DFT results

According to PBE+D3(BJ), Ga2SeS (P63mc) has a wavenumber of the lowest-lying optical phonon at the Brillouin zone centre (negative if imaginary) of 20.15 cm⁻¹.
At the DFT (PBE) level, hexagonal La$_{3}$AgSiS$_{7}$ (P6$_{3}$, hexagonal) (-0.5% biaxial strain in the (0001) plane) shows an ε$_{⊥}$ (normal to the (0001) plane) of 0.418 %.
According to DFT (PBE), cubic Co$_{2}$ZnAs (Fm$\bar{3}$m, cubic) has an atomic volume of 12.2 A^3/atom.
At the HSE06@PBE level, monoclinic Ga$_{3}$P$_{2}$N (Cc, monoclinic) (-0.8% uniaxial strain along [010]) shows a calculated E$_{g}$ of 1.76 eV.
According to PET-OMat-S (machine-learned potential), monoclinic Pb$_{6}$OTe$_{5}$ (C2/m, monoclinic) (-2.4% biaxial strain in the (001) plane) has an atomic volume of 32.6 A^3/atom.
At the MACE-MPA-0 (machine-learned potential) level, NaLiNi2O4 (P2/m) shows a Hill-averaged shear modulus G$_{H}$ of 66.26 GPa, a Young's modulus (Voigt–Reuss–Hill average) of 165.0 GPa, a Poisson's ratio (Voigt–Reuss–Hill average) of 0.245, a polycrystalline longitudinal sound velocity of 6.436 km s⁻¹, a transverse elastic wave velocity in the polycrystal of 3.740 km s⁻¹ and a θ$_{D}$^el of 588.4 K.
According to DFT (PBE), a 2D sheet of Sb$_{4}$Se$_{5}$S has a VBM depth below vacuum of 5.73 eV.
At the MACE-MPA-0 (machine-learned potential) level, orthorhombic HfVP$_{2}$ (Imm2, orthorhombic) shows an atomic volume of 15.6 A^3/atom.
At the DFT-LDA level, cubic BaLaTi$_{2}$O$_{6}$ (Fm$\bar{3}$m, cubic) (+2.25% shear strain between [001] and [110]) shows an average distance from each atom to its closest neighbor of 2.108 Å, a minimum distance from La to its nearest neighbors of 2.738 Å and a maximum first-shell La–neighbour separation r$_{max}$ of 2.782 Å.
According to DFT (PBEsol), TiO2(B) (C2/m) (+1.5% biaxial strain in the (001) plane) has an atomic volume of 12.1 A^3/atom. Experiment gives unstrained TiO2 (P42/mnm) a volume of 10.38 Å³/atom (diffraction).
According to DFT (PBE), tetragonal titanium orthosilicate (TiSiO$_{4}$) (I$\bar{4}$, tetragonal) has a mass per unit volume of 1.850 g cm⁻³, an average distance from each atom to its closest neighbor of 1.662 Å, a cell length a of 5.621 Å, a c of 7.951 Å and a mean distance d$_{avg}$ of the 4 nearest atoms from the Ti site of 1.810 Å.
According to DFT (PBE), orthorhombic LaCrZnAl$_{3}$ (Pmma, orthorhombic) has a cell length a of 7.758 Å, a b lattice parameter of 4.206 Å and a c of 7.057 Å.
According to PBE0@PBE, Ga2AlP3 (C222) (+1.5% biaxial strain in the (010) plane) has a calculated min. direct gap of 2.922 eV.
According to MS2, Pb2GeGa5 (P3m1) has a calculated E$_{g}$ of 0.00 eV.
According to DFT (PBE), trigonal MgZnO$_{2}$ (P3m1, trigonal) (-1.5% biaxial strain in the (0001) plane) has a cell length a of 3.250 Å, a c of 5.285 Å, a mass per unit volume of 4.179 g cm⁻³, an average distance from each atom to its closest neighbor of 1.984 Å, a minimum distance from O to its nearest neighbors of 1.970 Å and a maximum first-shell O–neighbour separation r$_{max}$ of 2.002 Å.
At the DFT (PBEsol) level, hexagonal CdSmPd (P$\bar{6}$2m, hexagonal) shows an atomic volume of 22.2 A^3/atom.